Computed values

formula & symmetry & case & experiment & functional & remark & calculated band gap E$_{g}$ [eV] \\
\hline
Ga$_{2}$InAl$_{5}$Te$_{2}$Se$_{6}$ & Pm & - & - & PBE0 & - & 1.9 \\
ZnWN2 & P63/mmc & - & - & r²SCAN & - & 0.5 \\
InAu$_{4}$Sc$_{2}$Mg & - & slab cut parallel to the (11$\bar{2}$0) plane, slab thickness ca. 12 Å, Miller indices {110} referred to the underlying cubic lattice & - & HSEsol & - & 0.0 \\
Zr3Sc3Sn2 & Fmmm & - & - & r²SCAN & - & 0.0 \\
InZnLa$_{6}$(1 0 0) & I4/mmm & 10.6 Å thick film & - & PBEsol & - & 0.0 \\
beta-platinic oxide(1 0 0) & Pnnm & 13.4 Å thick film & PtO2 (P-3m1): band gap = 1.8 eV (nanostructure, quoted from Jin et al.) & HSE06 & - & 0.2 \\
PtCo$_{2}$Rh(1 0 0) & I$\bar{4}$m2 & 7.4 Å thick film & - & HISS & - & 0.0 \\
TiLi$_{2}$N$_{2}$(11$\bar{2}$0) & P$\bar{3}$m1 & 9.1 Å thick film & - & HSE06 & - & 2.6 \\
Rh$_{8}$Nb(0 0 1) & I4/mmm & 5.7 Å thick film & - & HSE12s & - & 0.0 \\
Hf2S3Se & Pm & sheet, 1 layer & - & GW (G₀W₀@r2SCAN) & - & 2.4 \\
Ni$_{2}$Re$_{3}$Mn$_{3}$Y$_{4}$Si$_{8}$ & I$\bar{4}$2m & - & - & HSE06 & - & 0.0 \\
Cd$_{6}$Pb$_{2}$Se$_{4}$Te$_{3}$S & Fmm2 & - & - & TASK & - & 2.0 \\
PtY$_{3}$Mg$_{3}$Si$_{2}$(10$\bar{1}$0) & P$\bar{6}$2m & 6.2 Å thick film & - & r²SCAN & - & 0.0 \\
AlInCu$_{2}$Te$_{4}$(1 0 0) & I$\bar{4}$ & 9.1 Å thick film & - & HISS+SOC & - & 1.8 \\
Cr12SnSi3 & Fm-3 & - & - & PBEsol & - & 0.0 \\
PtSn$_{2}$S$_{6}$ & R$\bar{3}$ & - & - & HSE06+D3 & - & 2.5 \\
SnAs & P63/mmc & - & - & PBEsol & - & 0.0 \\
TiCu9 & C2/m & - & - & PBEsol & - & 0.0 \\
ordered Ge$_{0.4}$Si$_{0.6}$(1 1 0) & C2/c & film thickness: 9.3 Å, termination: H & - & HSE06 & - & 2.0 \\
MnPt$_{2}$Fe & Cmmm & - & - & PBEsol & - & 0.0 \\
CaScSe2 & R-3m & (10-10) surface, 5.7 Å film & - & HSE06 & - & 0.0 \\
CuLa$_{2}$Si(11$\bar{2}$0) & R3m & 4.2 Å thick film & - & HSE06 & - & 0.0 \\
Mn2Si3Ge & Amm2 & - & - & HSE12s & - & 0.0 \\
BaPt4In6 & I-42m & (001) surface, 14.9 Å film & - & HSE12 & - & 0.0 \\
CrAuTe$_{2}$(11$\bar{2}$0) & R$\bar{3}$m & 9.9 Å thick film & - & HSE12s & - & 0.0 \\
LuYO$_{3}$(0001) & R$\bar{3}$ & 19.8 Å thick film & - & PBEsol & - & 2.2 \\
ordered GaSe$_{0.5}$S$_{0.5}$ & R3m & free-standing 2D crystal, 2L & - & rev-vdW-DF2 & - & 1.6 \\
SnHgCa(10$\bar{1}$0) & P6$_{3}$mc & 4.2 Å thick film & - & BEEF-vdW & - & 0.0 \\
TaTi$_{2}$NaO$_{6}$ & R$\bar{3}$ & - & - & PBEsol+DMFT & - & 0.0 \\
LuNaSO & Fdd2 & - & - & HSE06 & doubtful: the cell's symmetry or starting geometry may have kept it from a lower structure & 3.8 \\
Zn$_{3}$Ti(0001) & P6$_{3}$/mmc & 10.7 Å thick film & - & MS0 & - & 0.0 \\
Ge$_{5}$Si & C2/m & - & - & LDA & - & 0.2 \\